{"formula": "rhombohedral InGaAl2O6 (indium gallium aluminum oxide)", "sg": "R3", "xc": "PBE", "GH [GPa]": 101.2, "E_Hill [GPa]": 258.1, "highest Gamma-point phonon wavenumber of the calculated cell [cm^-1]": 671.1, "GaAlO3–InAlO3 mixing energy (R3c endmembers as reference) [meV atom⁻¹]": 15.06, "ν (Hill average)": 0.275, "longitudinal wave velocity of the polycrystalline aggregate [km/s]": 7.662}
{"formula": "hexagonal NiPdGe (nickel palladium germanide)", "sg": "P-62m", "xc": "WC", "remark": "doubtful", "near-Fermi-level density of states (DOS, window half-width ≈ 0.4 eV) [states/eV per atom]": 0.417}
{"formula": "monoclinic Ga4SSe3", "sg": "Pm", "case": "arsenic on the selenium site (site 3 of 3), 1 in every 12 substituted", "xc": "PBE+D4", "remark": "doubtful", "total spin magnetic moment of the cell [μB]": 0.287, "maximum site-projected spin moment [μB]": 0.037}
{"formula": "monoclinic Br2Cl2MnNi", "sg": "C2/m", "case": "freestanding sheet, 1L", "xc": "rVV10", "ionisation energy [eV]": 5.94}
{"formula": "orthorhombic Be3ZnO4 (beryllium zinc oxide)", "sg": "Amm2", "case": "neutral zinc monovacancy, calculated in a cell of 32 atoms", "xc": "PBE", "remark": "doubtful: the moment doesn't fit the electron count, so bands are partly filled on this k-mesh", "total spin magnetic moment of the cell [μB]": 1.176, "maximum site-projected spin moment [μB]": 0.332}
{"formula": "(001)-oriented orthorhombic molybdenum monoboride surface", "case": "t_film = 10.7 Å", "xc": "PBEsol", "near-Fermi-level density of states (DOS, window half-width ≈ 0.2 eV) [states/eV per atom]": 0.610}
{"formula": "BiSc3Se2Te3S", "case": "neutral Se vacancy (next to 2 Bi and 4 Sc) in a sheet, 20-atom cell, from the pure elements", "xc": "SevenNet-0 (machine-learned potential)", "ΔEf [eV]": 2.10}
{"formula": "(110)-oriented zinc-blende GeSi surface", "sg": "F-43m", "case": "hydrogen-terminated film, 9.8 Å thick", "xc": "WC", "electron affinity [eV]": 3.32}
{"formula": "hexagonal titanium(IV) oxide", "sg": "P6_422", "case": "fluorine on the oxygen site, 16.7% F substitution", "xc": "r²SCAN", "computed largest Eg near the Fermi energy [eV]": 3.636, "computed energy gap between occupied and unoccupied states [eV]": 0.000, "experiment": "undoped TiO2 (anatase, I41/amd): band gap = 3.2 eV (bulk)"}
{"formula": "(11-20)-oriented rhombohedral silver chromium disulfide surface", "sg": "R3m", "case": "t_film = 3.5 Å", "xc": "PBEsol", "workfunction [eV]": 4.84}
{"formula": "trigonal SSeTi", "sg": "P-3m1", "case": "freestanding sheet, layer count 2", "xc": "PBE+D3(BJ)", "electron affinity [eV]": 5.83}
{"formula": "B1 rubidium fluoride", "case": "chlorine on the fluorine site, 1 in every 16 substituted", "xc": "PBE", "computed largest Eg near the Fermi energy [eV]": 5.511, "computed energy gap between occupied and unoccupied states [eV]": 5.511, "experiment": "undoped RbF (Fm-3m): band gap = 10.3 eV"}
{"formula": "NaSn2As2", "sg": "R-3m", "xc": "MACE-MPA-0 (machine-learned potential)", "V/N [Å³/atom]": 26.3, "experiment": "volume = 25.55 Å³/atom (diffraction)"}
{"formula": "cubic Pt3Cd intermetallic", "sg": "Pm-3m", "case": "(111) facet, t_film = 11.5 Å", "xc": "LDA", "remark": "doubtful: it includes the strain energy of another functional's geometry", "specific surface energy [J m-2]": 1.68}
{"formula": "spinel zinc indate", "xc": "SevenNet-l3i5 (machine-learned potential)", "V/N [Å³/atom]": 13.3}
{"formula": "monoclinic titanium orthosilicate", "sg": "C2/m", "case": "neutral titanium monovacancy, 36-atom host supercell, chemical potentials taken from the elemental phases", "xc": "MACE-MPA-0 (machine-learned potential)", "ΔEf [eV]": 10.93}
{"formula": "trigonal In2GaN3 (indium gallium nitride)", "sg": "P3m1", "case": "lead on the indium site (site 4 of 4), 1 in every 12 substituted", "xc": "PBE", "remark": "doubtful: it includes the strain energy of another functional's geometry", "ΔE_sub [eV]": 1.93}
{"formula": "(11-20)-oriented rhombohedral yttrium monoaluminate surface", "sg": "R-3c", "case": "t_film = 7.9 Å", "xc": "PBEsol", "mean nearest-neighbour distance [Å]": 1.928, "film thickness t from the outermost nuclear positions [Å]": 7.130, "smallest interatomic separation [Å]": 1.821}
{"formula": "(110)-oriented B2 caesium hydride surface", "case": "t_film = 16.3 Å", "xc": "HSE06", "electron affinity [eV]": 0.79}
{"formula": "orthorhombic AuHg3O2 (gold mercury oxide)", "sg": "Pmma", "xc": "PBE+D3(BJ)", "unit-cell parameter a [Å]": 6.511, "unit-cell edge length b [Å]": 7.191, "unit cell dimension c [Å]": 4.862, "volumetric mass density [g/cc]": 12.12, "mean nearest-neighbour distance [Å]": 2.203, "average distance between O and its 2 nearest neighbours [Å]": 2.079}
{"formula": "monoclinic AlAs2Ga2In2P3", "sg": "Cm", "xc": "r²SCAN", "effective mass of electrons [mₑ]": 0.09}
{"formula": "Cu2ZrPd", "sg": "P4/mmm", "xc": "r²SCAN", "remark": "doubtful: it includes the strain energy of another functional's geometry", "CuZr–CuPd mixing energy (Pm-3m endmembers as reference) [meV atom⁻¹]": -3.972}
{"formula": "monoclinic Sc3In2N5 (scandium indium nitride)", "sg": "C2/m", "case": "(100) facet, t_film = 4.6 Å", "xc": "SevenNet-l3i5 (machine-learned potential)", "specific surface energy [J m-2]": 1.83}
{"formula": "Co3NiSi4", "sg": "P21", "case": "(001) surface, 8.9 Å film", "xc": "MACE-MPA-0 (machine-learned potential)", "specific surface energy [J m-2]": 1.54}
{"formula": "rhombohedral GeMgO6SnZn", "sg": "R3", "xc": "r²SCAN", "remark": "doubtful: it includes the strain energy of another functional's geometry", "MgZnSn2O6–MgZnGe2O6 mixing energy (R3 endmembers as reference) [meV atom⁻¹]": 13.92}
{"formula": "rhombohedral VCoNiSi3 (vanadium cobalt nickel silicide)", "sg": "R3m", "case": "neutral cobalt-on-silicon antisite defect (next to 3 Co and 1 Ni), calculated in a cell of 24 atoms", "xc": "PBE", "total spin magnetic moment of the cell [μB]": 1, "maximum site-projected spin moment [μB]": 0.953}
{"formula": "trigonal Pt4STe7", "sg": "P3", "case": "bromine on the tellurium site (site 2 of 3), 1 in every 21 substituted", "xc": "optB88-vdW", "remark": "doubtful: it includes the strain energy of another functional's geometry", "ΔE_sub [eV]": 0.10}
{"formula": "IrNiSi2 (iridium nickel silicide)", "case": "(010) slab, thickness: approx. 12 Å, indexing: ordered cell", "xc": "r2SCAN+rVV10", "workfunction [eV]": 4.80}
{"formula": "tetragonal Co2Pd intermetallic", "sg": "I4/mmm", "case": "(110) facet, t_film = 3.7 Å", "xc": "PBEsol", "near-Fermi-level density of states (DOS, window half-width ≈ 0.2 eV) [states/eV per atom]": 1.292, "degree of spin polarisation around EF [%]": -72.93, "maximum site-projected spin moment [μB]": 1.928}
{"formula": "HgZnSe2", "sg": "P3m1", "case": "(11-20) surface, 8.5 Å film", "xc": "PBE", "ionisation energy [eV]": 5.65}
{"formula": "hexagonal AlNb2 intermetallic", "sg": "P6_3/mmc", "case": "(11-20) facet, t_film = 4.6 Å", "xc": "SevenNet-0 (machine-learned potential)", "specific surface energy [J m-2]": 1.90}
{"formula": "monoclinic germanium disulphide", "sg": "C2/m", "case": "bismuth on the germanium site, 1 in every 12 substituted", "xc": "r2SCAN+D3(BJ)", "unit-cell parameter a [Å]": 10.76, "unit-cell edge length b [Å]": 5.960, "unit cell dimension c [Å]": 5.854, "average of the 4 shortest interatomic distances from the doping site [Å]": 2.588, "lattice volume change on a per-atom basis [%]": 1.514}